Simulation summary

Formula	Space group	System	Theory	Remark	Result	measured
Ba2OsBiO6	R-3	-	WC	not the ground state	maximum local spin moment 1.586 μ_B	-
ordered Sr₂Ge₀.₅Sn₀.₅	R3̄m	-	SCAN	doubtful: it includes the strain energy of another functional's geometry	enthalpy of formation -0.63 eV per atom	-
Cu4SnGeS6	Cm	-	HSE06	-	calculated band-gap energy 0.70 eV	-
SnNaKF₆	P312	-	PBEsol	-	effective mass of electrons 0.77 m_0	-
VGe₂	I4/mmm	-	BEEF-vdW	-	enthalpy of formation -0.08 eV per atom	-
ordered K₀.₂₅Rb₀.₇₅AgSe	I4mm	-	PBEsol	-	enthalpy of formation -0.63 eV per atom	-
RhAs₂	P2₁/c	-	PBEsol	-	G_H 86.81 GPa; VRH Young's modulus 218.9 GPa; ν_VRH 0.261; polycrystalline P-wave velocity 5.739 km s⁻¹; transverse sound velocity v_t of the polycrystalline aggregate 3.264 km s⁻¹	-
AlAu₆Ta	P4/mmm	keeping the TaPt₆Al lattice	TM	-	DOS within ~0.2 eV of E_F 0.507 states/eV per atom	-
ordered In₀.₂Ga₀.₈P	I4̄	-	HISS+SOC	-	calculated band-gap energy 2.55 eV	-
GaB₂P₂Sb	P3m1	-	HISS	-	lowest ω_opt(Γ) (< 0 if imaginary) 95.69 cm⁻¹	-
ordered Sn₀.₂₅Si₀.₇₅	R3m	(0001) biaxial strain, ε = -1.6%	r2SCAN	-	calculated band-gap energy 0.16 eV	-
Ru₂Ge₃	P4̄c2	-	HSE06	without LO-TO splitting	top zone-centre optical mode 337 cm⁻¹	-
Sn₃AlC₃N	Pm	-	HISS	-	calculated band-gap energy 2.53 eV	-
InSrRb₂	P4/mmm	-	HSE06	-	calculated band-gap energy 0.00 eV	-
Zn₄Au₄AgMgBa₂	C2/m	-	r2SCAN	-	lowest ω_opt(Γ) (< 0 if imaginary) 43.01 cm⁻¹	-
TiTaSi₂	Pmn2₁	-	HSE06	doubtful: it includes the strain energy of another functional's geometry	enthalpy of formation -0.68 eV per atom	-
HfSrSe₃	P1̄	keeping the BaHfSe₃ lattice	HSE06	without LO-TO splitting	top zone-centre optical mode 221 cm⁻¹	-
CaCsI₃	Cmcm	-	LAK	-	effective mass of electrons 0.63 m_0	-
Zn₄AgIrSi₂	P6̄m2	keeping the IrRhZn₄Si₂ lattice	PBEsol	-	calculated band-gap energy 0.00 eV	-
scheelite-type CaMoO4	I41/a	+1.5% uniaxial strain along [110]	r2SCAN0	-	calculated band-gap energy 6.09 eV	unstrained CaMoO4 (I41/a): band gap = 3.87 eV (powder, optical band gap)
Nb6IrNi	Pm-3	-	HSE06	-	calculated band-gap energy 0.00 eV	-
ordered Ga₀.₂In₀.₈P₀.₄As₀.₆	Imm2	(001) biaxial strain, ε = +3%	SevenNet-l3i5+D3(BJ) (machine-learned potential)	without LO-TO splitting	top zone-centre optical mode 325 cm⁻¹	-
Ir₂SrO₆	P3̄1m	shear strain of +5.4% between the [112̄0] and [11̄00] directions	HSE06	-	magnetic moment 0.00 Bohr magnetons per atom	-
wurtz-kesterite ZnCu₂SiS₄	-	-	r2SCAN+rVV10	-	cell volume per atom 17.7 Å3/atom	ZnCu2SiS4 (Pmn21): volume = 18.26 Å³/atom (296 K, diffraction)